Computed values

Measurements on YAlO3 (perovskite, Pnma) find a formation enthalpy of -1813.4 kJ/mol (298 K). When YAH (yttrium orthoaluminate) is calculated with DFT-LDA, the energy of formation is -3.61 eV/atom.

When TaCoMo (P3m1) is calculated with SCAN (remark: doubtful: it includes the strain energy of another functional's geometry), the energy of formation is 0.13 eV/atom.

Experimentally, unstrained SiC (α, P63mc) has a static permittivity of 9.7 (static (0 Hz)). When wurtzite silicon carbide (+1% biaxial strain in the (0001) plane, other dimensions held) is calculated with DFT (PBE), the static permittivity is 10.7.

Experimentally, KYS2 (R-3m) has a volume of 25.54 Å³/atom (293 K, diffraction). When KYS$_2$ (R-3m) is calculated with MACE-MPA-0+D3(BJ) (machine-learned potential), the volume is 25.2 Å³/atom.

We ran DFT-LDA on a sheet of Mo$_3$S$_4$Se$_2$ (remark: doubtful) and found that its electron affinity is 4.01 eV.

When BiAsO4 (I41/a) is calculated with AM05, the hole mass (harmonic mean over directions) is 0.993 m_e.

In the lab, Ga2O3 (C2/m) shows a volume of 10.44 Å³/atom (273 K, diffraction). When alpha-Ga2O3 (R-3c) is calculated with MACE-MPA-0 (machine-learned potential), the volume is 10.0 Å³/atom.

We ran DFT-LDA on Zn$_3$Se$_2$Te (Imm2) and found that its mean electron mass is 0.08 m_e.

Experiment gives GaAlO3 (alloy, R-3c) a band gap of 6.45 eV (film, XPS energy-loss onset). When beta-GaAlO$_3$ (C2/m) (-1.2% biaxial strain in the (010) plane) is calculated with HSE06@PBE, the theoretical smallest direct gap is 4.964 eV.

Experimentally, Co (Fm-3m) has a Young's modulus of 199.7 GPa (β (fcc), 298 K) and a C11 of 225 GPa (298 K). Experimentally, Co (P63/mmc) has a shear modulus of 80 GPa (298 K). When β-cobalt is calculated with DFT (PBEsol), the density of states within about 0.2 eV of the Fermi level is 1.142 states/eV per atom, the mean Fermi velocity is 3.742 10⁵ m/s, the spin polarisation near the Fermi level is -73.81 %, the shear modulus (Hill average) is 113.9 GPa, the Young's modulus (Hill average) is 294.5 GPa and the elastic constant C11 is 326.5 GPa.

We ran MACE-MPA-0 (machine-learned potential) on L12 Ni3Fe (Pm-3m) (at 2.5 GPa) and found that its lowest optical phonon at the zone centre (negative if imaginary) is 200.0 cm⁻¹.

We ran DFT (PBE) on TiGeO$_4$ (Cmmm) (+2% biaxial strain in the (100) plane) (remark: doubtful) and found that its static permittivity is 247.1.

Experimentally, CoSe2 (Pa-3) has a volume of 16.76 Å³/atom (diffraction). When cubic cobalt diselenide (Pa-3) is calculated with SevenNet-0 (machine-learned potential), the volume is 16.7 Å³/atom.

When Re$_2$Pt$_2$SnSb (R3m) (on the lattice of Mn2Pt2SnSb) is calculated with SCAN, the net moment is 0.43 μB/atom.

When Ti$_3$C$_2$Al MAX phase is calculated with LAK, the density of states within about 0.4 eV of the Fermi level is 0.286 states/eV per atom.

We ran DFT (r2SCAN) on a sheet of CdF2 (remark: doubtful) and found that its hole mass (harmonic mean over directions) is 1.858 m_e.

In the lab, unstrained CuMnSb (cubic half-Heusler, F-43m) shows an ordered moment of 3.9 μB (for Mn). We ran rev-vdW-DF2 on CuMnSb (I-4m2) (-1% biaxial strain in the (100) plane) and found that its largest spin moment on one atom is 3.850 μB.

We ran HSE06@PBE on a sheet of GaS (gallium(II) sulfide) and found that its ionization energy is 6.77 eV.

In experiments on GaAl2N3 (alloy, P63mc), the refractive index is 2.176 (film, in the basal plane, prism coupling at 632.8 nm). We ran DFT (PBE) on GaAl2N3 (Immm) (+2% biaxial strain in the (001) plane, other dimensions held) and found that its lowest optical phonon at the zone centre (negative if imaginary) is 169.3 cm⁻¹, its mean electronic relative permittivity is 6.289 and its long-wavelength refractive index (mean over directions) is 2.508.

We ran DFT (r2SCAN) on Y2Sc3InAs6 (Cm) and found that its density of states within about 0.4 eV of the Fermi level is 0.156 states/eV per atom.

We ran DFT (PBE) on Ag$_2$Na$_2$Cl$_3$Br (Pmm2) (+2.4% biaxial strain in the (001) plane) and found that its longest distance from Na to its first shell of neighbours is 3.001 Å and its strain normal to the (001) plane is -2.215 %.

When unstrained PbPS3 (P21/c) is measured, the band gap is 2.6 eV. When PbPS3 (P21/c) (on the lattice of PbPSe3) is calculated with DFT-LDA, the theoretical band gap is 2.30 eV.

Measurements on unstrained BaTiO3 (tetragonal, P4mm) find a smallest direct gap of 3.05 eV (single crystal, 298 K, from k^2 extrapolation, optical absorption edge). When BaTiO$_3$ (BTO) (Amm2) (+1.5% uniaxial strain along [001], other dimensions held) is calculated with DFT (PBEsol), the theoretical smallest direct gap is 2.603 eV.

When NbReS$_2$Se$_2$ (P-6m2) is calculated with rSCAN, the density of states within about 0.2 eV of the Fermi level is 0.684 states/eV per atom.